formula  space group  system  theory  remark  result  lab value
orthorhombic tungsten vanadium silicide WVSi$_{4}$  #65  -  PBE  -  density of states within about 0.2 eV of the Fermi energy 0.331 states/eV per atom  -
In3AlN2As2  Cmm2  -  SCAN  -  density of states within about 0.2 eV of the Fermi energy 0.125 states/eV per atom  -
cubic cobalt  #229  -  PBE  -  density of states within about 0.2 eV of the Fermi energy 1.396 states/eV per atom; mean Fermi velocity ⟨v$_{F}$⟩ 3.496 10⁵ m/s; spin polarization near the Fermi level -78.94 %; largest atomic spin magnetic moment 1.791 μB; energy with respect to the hexagonal close-packed structure 75.93 meV/atom  Co (Im-3m): ordered moment = 1.7 μB (film, for Co)
tetragonal stannous oxide  -  -0.75% isotropic strain within the (001) plane  rev-vdW-DF2  -  density of states within about 0.2 eV of the Fermi energy 0.034 states/eV per atom  -
Pt3NiGeSi3  Pm  +1% uniaxial strain along [001]  PBEsol  -  density of states within about 0.2 eV of the Fermi energy 0.290 states/eV per atom; strain energy 0.818 meV/atom; applied uniaxial stress (σ > 0 for tension) 1.766 GPa  -
hexagonal Al-Nb compound Al$_{2}$Nb  #191  in the Al$_{2}$Mo lattice  PBEsol  -  density of states within about 0.2 eV of the Fermi energy 0.518 states/eV per atom; mean Fermi velocity ⟨v$_{F}$⟩ 4.950 10⁵ m/s  -
hexagonal AgBPb  #194  -  PBE+SOC  -  density of states within about 0.2 eV of the Fermi energy 0.223 states/eV per atom  -
monoclinic Au-Cu-Sn compound AuCu$_{3}$Sn$_{4}$  #10  +0.5% isotropic strain within the (001) plane  WC  -  density of states within about 0.2 eV of the Fermi energy 0.323 states/eV per atom  -
niobium ditelluride  -  isolated sheet  AM05  -  density of states within about 0.2 eV of the Fermi energy 1.074 states/eV per atom  -
tetragonal Fe-Mn-Cd-Pb compound FeMnCdPb  #99  at 6 gigapascals  PBEsol  -  density of states within about 0.2 eV of the Fermi energy 0.868 states/eV per atom; mean Fermi velocity ⟨v$_{F}$⟩ 2.762 10⁵ m/s; spin polarization near the Fermi level -55.30 %; largest atomic spin magnetic moment 3.334 μB  -
B2 ruthenium aluminide  -  -  BLYP  -  density of states within about 0.2 eV of the Fermi energy 0.867 states/eV per atom; mean Fermi velocity ⟨v$_{F}$⟩ 5.152 10⁵ m/s; isotropic shear modulus μ (Hill approximation) 89.74 GPa; Hill-averaged Young's modulus 230.1 GPa; elastic tensor component C$_{11}$ 277.1 GPa; elastic tensor component C$_{12}$ 125.5 GPa  shear modulus = 106 GPa (polycrystal, experimental column of Table 8), Young's modulus = 271 GPa (polycrystal, experimental column of Table 8)
V2AlC MAX phase  P63/mmc  +2% biaxial strain in the (0001) plane  PBEsol  -  density of states within about 0.2 eV of the Fermi energy 0.566 states/eV per atom; strain energy 9.641 meV/atom; average in-plane normal stress (+ tensile, − compressive) 6.694 GPa  -
hexagonal niobium rhenium sulfide NbReS$_{4}$  #187  -  LDA  -  density of states within about 0.2 eV of the Fermi energy 0.763 states/eV per atom  -
cubic antiperovskite Ca₃AuN  -  -  revTPSS  -  density of states within about 0.2 eV of the Fermi energy 0.534 states/eV per atom  -
tetragonal Nb-Ru-Co compound Nb$_{2}$Ru$_{3}$Co$_{3}$  #115  uniaxially strained by +1% along [100]  r2SCAN  -  density of states within about 0.2 eV of the Fermi energy 0.989 states/eV per atom; strain energy 0.696 meV/atom; applied uniaxial stress (σ > 0 for tension) 1.946 GPa  -
cubic Cu-Ru compound CuRu  #221  in the TiRu lattice  PBEsol  -  density of states within about 0.2 eV of the Fermi energy 1.560 states/eV per atom; mean Fermi velocity ⟨v$_{F}$⟩ 3.195 10⁵ m/s; largest atomic spin magnetic moment 0.000 μB  -
Sn  P63/mmc  -  PBE  doubtful  density of states within about 0.2 eV of the Fermi energy 0.048 states/eV per atom  -
famatinite-type Cu$_{3}$AsSe$_{4}$  -  -  PW91  -  density of states within about 0.2 eV of the Fermi energy 0.337 states/eV per atom  -
orthorhombic tantalum niobium silicide Ta$_{2}$NbSi$_{6}$  #21  +2% biaxial strain in (001), no Poisson relaxation  r2SCAN  -  density of states within about 0.2 eV of the Fermi energy 0.309 states/eV per atom; strain energy 15.22 meV/atom; average in-plane normal stress (+ tensile, − compressive) 8.136 GPa  -
hcp Pt  P63/mmc  -  revPBE  doubtful  density of states within about 0.2 eV of the Fermi energy 1.984 states/eV per atom  -
monoclinic MnAsTe$_{3}$  #12  in the MnPTe$_{3}$ lattice  LDA  -  density of states within about 0.2 eV of the Fermi energy 0.469 states/eV per atom; largest atomic spin magnetic moment 3.016 μB  -
hexagonal Li$_{4}$CuAsF$_{3}$  #191  at 3 gigapascals  WC  -  density of states within about 0.2 eV of the Fermi energy 0.431 states/eV per atom  -
monoclinic Mo$_{2}$Ti$_{2}$Si$_{3}$Ge  #6  +1% isotropic strain within the (001) plane  LDA  -  density of states within about 0.2 eV of the Fermi energy 0.535 states/eV per atom  -
CrTiCN  R3m  +2% biaxial strain in the (0001) plane  revTPSS  not the ground state  density of states within about 0.2 eV of the Fermi energy 0.469 states/eV per atom; mean Fermi velocity ⟨v$_{F}$⟩ 3.577 10⁵ m/s; spin polarization near the Fermi level 39.02 %; largest atomic spin magnetic moment 2.268 μB; strain energy 11.37 meV/atom; average in-plane normal stress (+ tensile, − compressive) 10.48 GPa  -